Computed values

When the iron niobium sulfide FeNbS₄ (No. 187) ((0001)-plane biaxial strain: +3%) is calculated with rev-vdW-DF2, the net spin moment is 0.27 Bohr magnetons per atom.
We ran DFT (PBE) on VO2(B) (C2/m) (+2% biaxial strain in the (100) plane) and found that its net spin moment is 0.33 Bohr magnetons per atom.
When the calcium cerium ruthenium oxide CaCeRu₂O₆ (No. 155) (pressure: 2 GPa) is calculated with DFT (PBEsol), the net spin moment is 0.19 Bohr magnetons per atom.
We ran PBE+U on the europium titanium oxide EuTi₄O₉ (No. 59) and found that its net spin moment is 0.50 Bohr magnetons per atom.
When V3Mn3Sn2 (P-6m2) is calculated with WC, the net spin moment is 0.43 Bohr magnetons per atom.
When Fe4PtNi3 (P4/mmm) is calculated with DFT (PBEsol), the net spin moment is 1.59 Bohr magnetons per atom.
When intermetallic Fe₂PtNi (No. 65) (-2% axial strain in the [001] direction) is calculated with DFT (PBE), the net spin moment is 1.60 Bohr magnetons per atom.
When a two-dimensional structure of vanadium tin platinum sulfide VSn₂PtS₈ (ε_biax = -0.8% in plane) is calculated with DFT (PBE), the net spin moment is 0.08 Bohr magnetons per atom.
When the potassium beryllium manganese fluoride KBeMnF₆ (No. 11) is calculated with PBE+U, the net spin moment is 0.00 Bohr magnetons per atom.
When the titanium iron boride Ti₃Fe₃B (No. 227) is calculated with DFT (PBE), the net spin moment is 0.57 Bohr magnetons per atom.
When L12 Pt3Fe (Pm-3m) is calculated with rev-vdW-DF2, the net spin moment is 1.07 Bohr magnetons per atom. In experiments on Fe0.25Pt0.75 (alloy, Fm-3m), the saturation moment per atom is 0.94 μB (4.2 K, magnetization).
When TiAl (titanium monoaluminide) (No. 187) is calculated with DFT (PBE) (remark: doubtful), the net spin moment is 0.17 Bohr magnetons per atom.
We ran DFT (PBE) on spinel MnCr2S4 (Fd-3m) (on the lattice of HgCr2S4) (remark: doubtful) and found that its net spin moment is 1.57 Bohr magnetons per atom. Experiment gives unstrained MnCr2S4 (spinel, Fd-3m) a saturation moment per atom of 0.171 μB (canted Yafet-Kittel spin structure).
We ran r2SCAN meta-GGA on the potassium sodium nickel fluoride KNaNiF₄ (No. 123) and found that its net spin moment is 0.00 Bohr magnetons per atom.
When the thallium lead chromium fluoride TlPbCrF₆ (No. 163) is calculated with r2SCAN meta-GGA, the net spin moment is 0.33 Bohr magnetons per atom.
We ran r2SCAN meta-GGA on intermetallic Hf₃Ti₂Ga₃ (No. 193) and found that its net spin moment is 0.21 Bohr magnetons per atom.
When the lead ruthenium oxide PbRuO₃ (No. 221) is calculated with DFT (PBEsol) (remark: doubtful), the net spin moment is 0.30 Bohr magnetons per atom.
We ran DFT (PBEsol) on Mn₂NBr (No. 166) (remark: not the ground state) and found that its net spin moment is 1.35 Bohr magnetons per atom.
We ran DFT-LDA on MnFe6Co (P4/mmm) (P4/mmm order with 100% unlike pairs) and found that its net spin moment is 2.01 Bohr magnetons per atom.
When the scandium vanadium copper oxide ScV₄Cu₃O₁₂ (No. 12) is calculated with PBE+U, the net spin moment is 0.00 Bohr magnetons per atom.
We ran HSE03 on the silver cobalt tin oxide Ag₂CoSnO₄ (No. 12) (magnetic moments reversed on every other (001) plane) and found that its net spin moment is 0.00 Bohr magnetons per atom.
We ran PBE+D3(BJ) on VSnS₂Se₂ (No. 156) ((0001)-plane biaxial strain: -1.6%) and found that its net spin moment is 0.17 Bohr magnetons per atom.
We ran DFT (PBEsol) on EuAu2Sn (Fm-3m) (+2.4% biaxial strain in the (110) plane) and found that its net spin moment is 1.70 Bohr magnetons per atom.
We ran DFT (PBEsol) on intermetallic CoNi₃Al₄ (No. 229) ((001)-plane biaxial strain: +0.5%) and found that its net spin moment is 0.10 Bohr magnetons per atom.